Simulation summary

DFT-LDA gives Cu2Mg2La (I4/mmm) a cell volume per atom of 20 Å3/atom.
r2SCAN meta-GGA predicts that GaMg3N (Pm-3m) has an electron-phonon resistivity at 300 K of 13 micro-ohm cm.
r2SCAN meta-GGA gives Cd3HgSe4 (R3m) a cell volume per atom of 29 Å3/atom.
PET-OMat-S (machine-learned potential) predicts that Tl3Pd2 (P-3m1) (-1.6% (10-10) biaxial strain) has a minimum optical phonon frequency ω_min at the Γ point (imaginary modes negative) of 44.37 cm-1.
HSE06 hybrid DFT predicts that Mg2Cu2Al (Immm) (on the lattice of Mg2Pd2Al) has a density of states within about 0.2 eV of the Fermi energy of 0.288 states/eV per atom.
MACE-MPA-0 (machine-learned potential) gives SnIn2ZnN4 (I-4) a cell volume per atom of 15 Å3/atom.
rSCAN gives AuKCl2 (P63/mmc) (remark: doubtful: it includes the strain energy of another functional's geometry) a formation energy of -1.2 eV atom⁻¹.
HSE06 hybrid DFT gives diplatinum silicide (Fm-3m) a density of states within about 0.2 eV of the Fermi energy of 0.466 states/eV per atom and a mean magnitude of the group velocity on the Fermi surface of 6.503 10⁵ m/s.
r2SCAN meta-GGA gives HfZnMgO4 (Imma) a theoretical density of 6.781 g/cm3, a mean nearest-neighbor separation of 2.027 angstrom, a cell parameter a of 6.005 angstrom, a cell length b of 6.265 angstrom, a lattice constant c of 8.649 angstrom and a mean distance between the hafnium site and the 6 closest atoms of 2.083 angstrom.
DFT-LDA predicts that bismuth oxyselenide (I4/mmm) (pressurized to 5 GPa) has a cell volume per atom of 17 Å3/atom. As measured, Bi2O2Se (I4/mmm) at ambient pressure has a volume of 18.49 Å³/atom (diffraction).
GLLB-SC predicts that SnMgSe3 (R-3) has a hole effective mass (harmonic mean over directions) of 0.706 m0.
DFT-LDA gives PtPd2Se6 (R-3) (remark: doubtful: it includes the strain energy of another functional's geometry) a formation energy of -0.4 eV atom⁻¹.
PBEsol+D3(BJ) predicts that AlGa4BN6 (R3) (ε_[0001] = -2%, uniaxial) has a computed smallest direct gap of 2.841 eV.
PBEsol+DMFT predicts that eta-manganese(II) nitride (-2.4% [001] uniaxial strain, lateral dimensions fixed) has a highest long-lived on-site d-electron moment in the paramagnetic (PM) phase of 4.096 Bohr magnetons and a largest equal-time local magnetic moment of any d shell of 4.217 Bohr magnetons.
r2SCAN meta-GGA predicts that Ag2HgGeSe3Te (Cm) (at 2 GPa) (remark: without LO-TO splitting) has an ω_max(Γ) of 281 cm-1.
PET-OMAD-S (machine-learned potential) predicts that Pb2BeMgP4 (I-4) has a B0 of 59 GPa.
r2SCAN meta-GGA predicts that SnAg4Sb (P4mm) has a B0 of 78 GPa.
r2SCAN meta-GGA predicts that In2ZnAg2Se4S (Cm) has a hole effective mass (harmonic mean over directions) of 0.237 m0, a GH of 16.57 GPa, a Hill Young's modulus EH of 45.12 GPa, a ν (Hill average) of 0.361 and a longitudinal sound speed in the polycrystalline material of 3.744 km/s.
PET-MAD-S 1.6 (machine-learned potential) gives Hg3STe2 (C2) a maximum phonon frequency at Γ (simulation cell) of 321.8 cm-1.
DFT (PBEsol) predicts that wurtzite ZnSe (P63mc) has a c33 of 123.8 GPa, a c44 of 23.30 GPa, a ν (Hill average) of 0.313, a longitudinal sound speed in the polycrystalline material of 4.374 km/s, a transverse sound velocity vt of the polycrystalline aggregate of 2.283 km/s and an elastic Debye temperature θD of 270.0 K. In the lab, ZnSe (F-43m) shows a longitudinal speed of sound of 4.37 km/s and a transverse speed of sound of 2.46 km/s. In the lab, ZnSe (cubic, F-43m) shows a Debye temperature of 273 K (300 K). In the lab, ZnSe (zinc blende, F-43m) shows a Poisson's ratio of 0.28.
SevenNet-l3i5 (machine-learned potential) predicts that PdAuCu (I4mm) has a GH of 35.77 GPa, a Hill Young's modulus EH of 99.27 GPa, a c11 of 181.5 GPa, a c12 of 126.3 GPa, a c13 of 140.1 GPa and a c33 of 152.7 GPa.
r2SCAN+D3(BJ) gives SnTaZrSe6 (P3m1) (remark: without LO-TO splitting) an ω_max(Γ) of 276 cm-1.
r2SCAN meta-GGA gives InCd2Co4Mn (Pmmm) a net magnetic moment μ of 1.2 μ_B/atom.
DFT (PBEsol) predicts that In3Al2P3Sb2 (R3m) has a cell volume per atom of 27 Å3/atom.